DFT results

Sn4AgAuNiCo in #8
functional: DFT-r2SCAN
V/N: 19.5 Å3/atom

Pt2TaSSe5 in #8
functional: rVV10
V/N: 22.7 Å3/atom

RhIr3 in #139
functional: DFT-r2SCAN
V/N: 14.1 Å3/atom

Au4Er in #87
functional: PET-OMat-S (machine-learned potential)
V/N: 19.2 Å3/atom

WMoGe4 in P4/mmm
functional: DFT-r2SCAN
V/N: 15.0 Å3/atom

PtRhNiAl3 in I4/mmm
functional: DFT-HSE06
V/N: 13.1 Å3/atom

CdTlAsBr6 in #149
functional: SevenNet-l3i5 (machine-learned potential)
V/N: 36.2 Å3/atom

BaPdGe3 in I4mm
functional: DFT-r2SCAN
V/N: 21.8 Å3/atom

Zr4CO in #10
functional: MS-B86bl
V/N: 16.7 Å3/atom

Ir4Zn4Cr in #8
functional: DFT-r2SCAN
V/N: 13.9 Å3/atom

ThPtIn in P-62m
functional: PET-OMat-S (machine-learned potential)
V/N: 23.6 Å3/atom

Cu6Pt5Ni3Co2 in #1
functional: DFT-r2SCAN
V/N: 12.7 Å3/atom

Ga2LaSi2 in #164
functional: DFT-r2SCAN
V/N: 21.8 Å3/atom

SnHfSc in #129
functional: DFT-r2SCAN
V/N: 23.3 Å3/atom

PtPd3 in I4/mmm
functional: PET-OMAD-S (machine-learned potential)
V/N: 14.6 Å3/atom

TiAlSiN in #186
functional: MACE-MPA-0 (machine-learned potential)
remark: doubtful: it relaxed to a cell whose proportions differ from the given one's by over 8%
V/N: 12.2 Å3/atom

Mg4AuCu2Ga in C2/m
functional: PET-OMat-S (machine-learned potential)
V/N: 16.9 Å3/atom

BiAu in #194
functional: DFT-HSE06
V/N: 25.5 Å3/atom

AgH3NBr in #11
functional: r2SCAN+D3(BJ)-ATM
V/N: 13.6 Å3/atom
measured: volume 13.75 Å³/atom (100 K, diffraction)

AlAg3 in #12
functional: PET-OMAD-S (machine-learned potential)
V/N: 16.2 Å3/atom

Cs2SiH6 in P-3m1
functional: DFT-r2SCAN
V/N: 16.1 Å3/atom

Bi4AlScBa3 in #8
functional: DFT-r2SCAN
V/N: 38.3 Å3/atom

sinoite (disilicon dinitride oxide)
functional: DFT-HSE06
V/N: 11.9 Å3/atom
measured: volume 11.70 Å³/atom (diffraction)

AlRuMg2 in #63
functional: PET-OMat-S (machine-learned potential)
V/N: 17.8 Å3/atom

W5NbTa4 in #123
functional: DFT-PBEsol
V/N: 16.5 Å3/atom

CrSb3S8 in #166
functional: rVV10
V/N: 23.0 Å3/atom

Pd6CdGa in P-6m2
functional: optB86b-vdW
V/N: 15.4 Å3/atom

GaSrF5 in #15
functional: DFT-PBEsol
V/N: 15.7 Å3/atom

NiCo5B2 in #5
functional: DFT-PBEsol
V/N: 8.9 Å3/atom

GaNa3H6 in #225
functional: DFT-HSE06
V/N: 11.7 Å3/atom

Al7Ni2Co3Pt2 in #10
functional: DFT-r2SCAN
V/N: 12.5 Å3/atom

InSc2N3 in #129
functional: PET-OMat-S (machine-learned potential)
V/N: 12.0 Å3/atom